[DFT-r2SCAN] ZrIr₇ (space group Fm3̄m), uniaxial strain ε = -1% along [110]: atomic volume = 14.8 Å^3/atom
[rev-vdW-DF2] COSe (space group R3m), at 4 GPa: atomic volume = 17.7 Å^3/atom
[PET-OMat-S+D3(BJ) (machine-learned potential)] BaLi₄Sb₂ (space group R3̄m): atomic volume = 23.4 Å^3/atom
[PET-OMat-S (machine-learned potential)] NpIr₂Si₂ (space group P4/nmm), uniaxial strain ε = +0.75% along [001] (remark: not the ground state): atomic volume = 16.9 Å^3/atom
[HISS+SOC] stannite Cu₂ZnGeSe₄, uniaxial strain ε = +1% along [110]: atomic volume = 21.9 Å^3/atom [expt.: unstrained Cu2ZnGeSe4 (I-42m): volume = 21.73 Å³/atom (diffraction)]
[PET-OMat-S (machine-learned potential)] Au₃InSn₃ (space group R3̄): atomic volume = 25.9 Å^3/atom
[PET-OMat-S (machine-learned potential)] Bi₂SbTe₄ (space group Imma): atomic volume = 36.0 Å^3/atom
[DFT-r2SCAN] Zn₃In₃Si₂TaO₁₄ (space group P321): atomic volume = 12.2 Å^3/atom